First-principles data

Ca1 Si1 Sr1 [Pnma, No. 62], +2% biaxial strain in the (001) plane / PBEsol / V/N: 30 Å³ per atom [expt.: unstrained Ca1 Si1 Sr1 (Pnma): volume 30.63 Å³/atom (diffraction)]
Co3 Ga1 Ho3 [Cmcm, No. 63] / PBE / a-axis length: 4.053 Å / cell parameter along the b axis: 9.959 Å / c: 12.81 Å
Mo2 N3 W1 [P63/mmc, No. 194], at 2.5 GPa / r²SCAN / V/N: 10 Å³ per atom
Al2 N4 Sc1 Y1 [Pmmm, No. 47] / MACE-MPA-0 (machine-learned potential) / formation energy per atom: -1.2 eV/atom
Au8 S1 [F-43m, No. 216] / PET-OMAD-S (machine-learned potential) / V/N: 19 Å³ per atom
Cr1 Mo1 O6 Sr2 [P4/mmm, No. 123] / PET-OMat-S (machine-learned potential) (remark: not the ground state) / V/N: 13 Å³ per atom
In1 Sb1 Se2 Te1 [R3m, No. 160] / PBE+D3(BJ) / isotropic shear modulus μ (Hill approximation): 14.06 GPa / Young's modulus (Voigt–Reuss–Hill average): 37.54 GPa / stiffness matrix element C11: 78.73 GPa / stiffness matrix element C12: 35.01 GPa / stiffness matrix element C13: 25.00 GPa
Mn2 O14 Tl3 V3 [P31m, No. 157] / r²SCAN / total magnetic moment per atom: 0.2 μB per atom
Se1 Zn1 / PBEsol / calculated minimum direct band gap: 1.239 eV [expt.: band gap 2.82 eV (zincblende, 0 K)]
Al3 As1 P2 [P3m1, No. 156] / PBE0 / calculated minimum direct band gap: 3.948 eV
P1 Sc1 [P63/mmc, No. 194] / PBEsol / compression modulus: 79 GPa
Ca1 O4 Zn3 [P3m1, No. 156] / PBE / formation energy per atom: -1.9 eV/atom